DFT results

When Ca5MgSe6 (P-62m, #189) is calculated with GGA-PBEsol, the theoretical smallest direct gap is 2.261 eV.
When CaZnO2 (Pmmn) (-2.4% biaxial strain in the (001) plane) is calculated with vdW-DF2, the theoretical smallest direct gap is 3.399 eV.
When neon (Fm-3m, #225) is calculated with HSE06+D3, the theoretical smallest direct gap is 14.71 eV. When Ne (Fm-3m) is measured, the band gap is 21.58 eV (at an unstated temperature, by optical transmission, on a film).
When CaSnS3 (Cmcm, #63) (in the unit cell of SrSnS3) is calculated with HLE17, the theoretical smallest direct gap is 0.636 eV. In experiments on CaSnS3 (orthorhombic, Pnma), the band gap is 1.72 eV (film).
When C2H6N10O2 (P-1, #2) (at 6 GPa) is calculated with DD-RSH-CAM, the theoretical smallest direct gap is 5.840 eV.
When Na2Li2TiS2O2 (C2/m, #12) (at 8 GPa) is calculated with HSE, the theoretical smallest direct gap is 1.072 eV and the median energy of the optical transitions is 6.024 eV.
We ran HSE on ordered BaHf0.75Ti0.25O3 (Amm2, #38) and found that its theoretical smallest direct gap is 4.626 eV.
When Ca2GeS4 (P21/m) is calculated with TASK, the theoretical smallest direct gap is 3.413 eV.
We ran r²SCAN on Pb2CPNIBr (Pm) and found that its theoretical smallest direct gap is 2.283 eV.
When Ca2ZnO3 (P-3m1, #164) is calculated with LC-ωPBE, the theoretical smallest direct gap is 10.40 eV.
We ran HSE on KGaTe2 (I-42d) and found that its theoretical smallest direct gap is 2.183 eV.
When Sr2TaNO3 (Immm, #71) (at 6 GPa) is calculated with GGA-PBEsol, the theoretical smallest direct gap is 0.486 eV.